Computed values

| Formula | Space group | Functional | Calculated direct gap Eg,dir [eV] | experiment |
|---|---|---|---|---|
| ScNbO4 | P-4m2 | GW (G₀W₀@PBE) | 3.355 | ScNbO4 (monoclinic wolframite-type, P2/c): band gap = 4.8 eV (powder, UV-vis diffuse reflectance) |